Formula  Space group  Case  Theory  Remark  Result  measured
8H-silicon carbide  -  biaxially strained by -0.5% in the (0001) plane  DFT-PBEsol  -  volume 10.3 Å³ per atom  unstrained SiC (8-layer polytype, P63mc): volume 10.34 Å³/atom (diffraction)
Hf2TiSe4Te2  P3m1  -  N12-SX  -  calculated band gap 0.00 eV  -
VS (vanadium monosulfide)  Pnma, orthorhombic  biaxially strained by -0.5% in the (001) plane  DFT-PBEsol  -  volume 12.9 Å³ per atom  unstrained VS (Pnma): volume 14.11 Å³/atom (diffraction)
NiAlGe  F-43m, cubic  under uniaxial strain of +2.4% in the [110] direction  HSEsol  -  volume 14.4 Å³ per atom  -
BGaAl3As5  Imm2, orthorhombic  -  GFN1-xTB (tight binding)  without LO-TO splitting  highest zone-center phonon frequency 534 cm⁻¹  -
CuAuAg4  C2/m, monoclinic  -  DFT-PBEsol  -  volume 15.9 Å³ per atom  -
HgSnAs2  I-42d, tetragonal  -  revTPSS  doubtful: it includes the strain energy of another functional's geometry  formation energy 0.03 eV per atom  -
FeCo2Zn  Fm-3m, cubic  -  DFT-PBEsol  -  lowest optical phonon at the zone centre (negative if imaginary) 219.8 cm⁻¹  -
Y2IrCuC  P4/mmm, tetragonal  -  PET-OMat-S (machine-learned potential)  -  bulk modulus 116 GPa  -
ordered Sn0.5Ge0.5O2  I-4m2, tetragonal  biaxially strained by -0.8% in the (001) plane  DFT-PBEsol  -  energy relative to the unstrained cell 1.264 meV/atom; mean in-plane stress, positive in tension -1.936 GPa  -
VMo  Pm-3m  -  HSE12s  -  density of states within about 0.2 eV of the Fermi level 0.524 states/eV per atom; mean Fermi velocity 8.338 10⁵ m/s  -
Au2CdSiSe2Te2  C2, monoclinic  -  DFT-PBEsol  doubtful  mean electronic relative permittivity 13.59; long-wavelength refractive index (mean over directions) 3.686  -